DFT results

crystal	space group	case	functional	remark	volume [Å³/atom]	experiment
CsYO2	R-3m, no. 166	-	GGA-PBEsol	-	18	-
PbZrO3	P21/m, no. 11	P = 4 GPa	r2SCAN+rVV10	-	13	PbZrO3 (Pbam) at ambient pressure: volume = 14.27 Å³/atom (100 K, diffraction)
In4NSb3	Pmm2, no. 25	-	r2SCAN+SOC	-	29	-
InGa2Al3P6	Pmm2	-	GGA-PBEsol	-	21	-
Sc6Sn2N	P-3m1, no. 164	-	GGA-PBEsol	-	19	-
SnHf2S2Se4	C2, no. 5	-	r2SCAN+rVV10	-	25	-
CuAuZnGeS4	I-4	-	PET-MAD-S 1.6 (machine-learned potential)	-	20	-
Hf2TaSe4Te2	P3m1, no. 156	-1% uniaxial strain parallel to [1-100]	HSE06+D3(BJ)	-	24	-
Hf2NbInC	P4/mmm, no. 123	-	r²SCAN	-	18	-
ordered Sn0.25Si0.75	P-3m1, no. 164	P = 6 GPa	PET-OMat-S (machine-learned potential)	-	22	-
ordered Ba0.5Sr0.5Si2	Immm, no. 71	-	PET-OMat-S (machine-learned potential)	-	24	-
ordered Mg0.5Zn0.5Se	R3m, no. 160	+3% equibiaxial strain in (0001)	GGA-PBEsol	-	25	-
Mg2AuCu	P4/mmm, no. 123	-	mBEEF	-	16	-
In3Al2P3Sb2	R3m	-	PET-OMat-S (machine-learned potential)	-	28	-
CaSiN2	I-42d, no. 122	-	LDA	-	12	CaSiN2 (Pbca): volume = 12.11 Å³/atom (150 K, diffraction)
AlSe	R-3m, no. 166	-	vdW-DF2	-	28	-
RbKAlF5	Pmmm, no. 47	-	GGA-PBEsol	-	17	-
CdS	C2, no. 5	-	Stillinger-Weber (force field)	doubtful	24	CdS (F-43m): volume = 24.81 Å³/atom (diffraction)
Zn7S4Te3	R3m, no. 160	-	PET-OMat-S (machine-learned potential)	-	24	-
ScHfMo4	F-43m, no. 216	P = 5 GPa	r²SCAN	-	18	-
In2TeS4	C2/m, no. 12	-	PET-MAD-S 1.6+D3(BJ) (machine-learned potential)	-	26	-
Nb3Mo3Al2	R32, no. 155	-	GGA-PBEsol	-	16	-
NbTiC2	Pmmn, no. 59	-	r²SCAN	-	11	-
Ti2Ru	P-3m1, no. 164	-	MACE-MPA-0 (machine-learned potential)	-	15	-
rock-salt SnP	Fm-3m, no. 225	-	r²SCAN	-	21	-
TiPd2	I4/mmm, no. 139	+2% uniaxial strain parallel to [100]	vdW-DF2	-	17	-
In6P5Sb	C222, no. 21	-	r²SCAN	-	27	-
ordered Zr0.5Ti0.5TaMo3	Amm2, no. 38	-1% equibiaxial strain in (001)	PET-OMat-S (machine-learned potential)	-	17	-
MgSnPbAs2	Cm, no. 8	-	MACE-MPA-0 (machine-learned potential)	-	26	-
Na2SiSeO6	R3, no. 146	+0.75% equibiaxial strain in (11-20)	HSE06	-	11	-
RuNi2Al3	P4/mmm, no. 123	-	r²SCAN	-	12	-
ordered Cd0.8Mg0.2S	I-4m2, no. 119	-	r²SCAN	-	25	-